Computed values

GeSO₄ [Pnma]; hybrid DFT (HSE06) (remark: without LO-TO splitting); highest zone-center phonon: 1211 cm-1
TlInSe₂ [P2/m]; r2SCAN+rVV10 (remark: without LO-TO splitting); highest zone-center phonon: 175 cm-1
rhombohedral BiI₃ [R3̄]; r2SCAN+rVV10 (remark: without LO-TO splitting); highest zone-center phonon: 139 cm-1
K₂BiCuCl₆ [R3]; r2SCAN+rVV10 (remark: without LO-TO splitting); highest zone-center phonon: 284 cm-1
La2WO6 [P212121]; DFT (r2SCAN) (remark: without LO-TO splitting); highest zone-center phonon: 817 cm-1
BaCuScTe₃ [Cmcm]; r2SCAN+rVV10 (remark: without LO-TO splitting); highest zone-center phonon: 216 cm-1
Ba(N₃)₂ [C2/m]; hybrid DFT (HSE06) (remark: without LO-TO splitting); highest zone-center phonon: 2220 cm-1
TlPb₂Te₂Br [I4/mmm]; r2SCAN+rVV10 (remark: without LO-TO splitting); highest zone-center phonon: 107 cm-1
LiTaF₆ [R3̄]; DFT (r2SCAN) (remark: without LO-TO splitting); highest zone-center phonon: 702 cm-1
LiSr₃TaO₆ [R3̄c]; hybrid DFT (HSE06) (remark: without LO-TO splitting); highest zone-center phonon: 761 cm-1
Rb₂Cd(CO₃)₂ [R3̄m]; DFT (r2SCAN) (remark: without LO-TO splitting); highest zone-center phonon: 1400 cm-1
alpha-LiBO₂; r2SCAN+rVV10 (remark: without LO-TO splitting); highest zone-center phonon: 1490 cm-1
LiAsF₆ [Fm3̄m]; DFT (r2SCAN) (remark: without LO-TO splitting); highest zone-center phonon: 704 cm-1 [experiment: LiAsF6 (R-3): highest zone-centre phonon 712 cm⁻¹ (powder, infrared absorption)]
MoTe₂ [P6₃/mmc]; HSE06+D3 (remark: without LO-TO splitting); highest zone-center phonon: 314 cm-1 [experiment: highest zone-centre phonon 290 cm⁻¹ (micro-Raman)]
alpha-GaPO4 [P3121]; DFT (r2SCAN) (remark: without LO-TO splitting); highest zone-center phonon: 1188 cm-1
InTiNbN₄ [Cmc2₁]; DFT (r2SCAN) (remark: without LO-TO splitting); highest zone-center phonon: 741 cm-1